{"formula": "L10 CoPt", "sg": "P4/mmm", "xc": "DFT (PBEsol)", "longitudinal speed of sound in a polycrystal [km/s]": 5.081, "transverse speed of sound in a polycrystal [km/s]": 2.784, "elastic Debye temperature [K]": 393.6}
{"formula": "rock-salt vanadium nitride", "sg": "Fm-3m", "xc": "GFN1-xTB (tight binding)", "longitudinal speed of sound in a polycrystal [km/s]": 5.829, "transverse speed of sound in a polycrystal [km/s]": 2.653, "elastic Debye temperature [K]": 439.7, "experiment": "Debye temperature 420 K (calorimetric)"}
{"formula": "diamond-cubic germanium", "xc": "DFT-LDA", "longitudinal speed of sound in a polycrystal [km/s]": 5.167, "transverse speed of sound in a polycrystal [km/s]": 3.175, "elastic Debye temperature [K]": 373.2, "experiment": "longitudinal speed of sound 5.41 km/s, transverse speed of sound 3.18 km/s (298 K, quasi-isotropic), Debye temperature 362 K (value at 0 K)"}
{"formula": "face-centered cubic titanium", "xc": "DFT (PBEsol)", "longitudinal speed of sound in a polycrystal [km/s]": 5.860, "transverse speed of sound in a polycrystal [km/s]": 2.781, "elastic Debye temperature [K]": 364.5, "experiment": "Ti (P63/mmc): longitudinal speed of sound 6.07 km/s (polycrystal, 295 K), Debye temperature 430 K (approximate value); Ti (phase not stated): transverse speed of sound 3125 m/s, or 3.125 km/s (polycrystal, 293 K, isotropic, unbounded solid)"}
{"formula": "fcc gold", "xc": "EAM (force field)", "longitudinal speed of sound in a polycrystal [km/s]": 3.196, "transverse speed of sound in a polycrystal [km/s]": 1.283, "elastic Debye temperature [K]": 165.4, "experiment": "longitudinal speed of sound 3240 m/s, or 3.24 km/s (293 K, hard drawn), transverse speed of sound 1200 m/s (293 K, hard-drawn), Debye temperature 170 K (approximate)"}
{"formula": "CsCl-type PdLi", "sg": "Pm-3m", "xc": "MACE-MPA-0 (machine-learned potential)", "longitudinal speed of sound in a polycrystal [km/s]": 3.839, "transverse speed of sound in a polycrystal [km/s]": 2.111, "elastic Debye temperature [K]": 294.4}
{"formula": "rock-salt cadmium oxide", "xc": "PW91", "longitudinal speed of sound in a polycrystal [km/s]": 5.093, "transverse speed of sound in a polycrystal [km/s]": 2.595, "elastic Debye temperature [K]": 362.9, "experiment": "Debye temperature 255 K (NaCl structure, diffraction, divalent-ion scattering factors, X-ray Debye-Waller factors)"}
{"formula": "fcc ruthenium", "xc": "SevenNet-l3i5 (machine-learned potential)", "longitudinal speed of sound in a polycrystal [km/s]": 6.060, "transverse speed of sound in a polycrystal [km/s]": 2.765, "elastic Debye temperature [K]": 385.2, "experiment": "Ru (A3, P63/mmc): Debye temperature 580 K; Ru (hcp, P63/mmc): longitudinal speed of sound 6534 m/s, transverse speed of sound 3740 m/s"}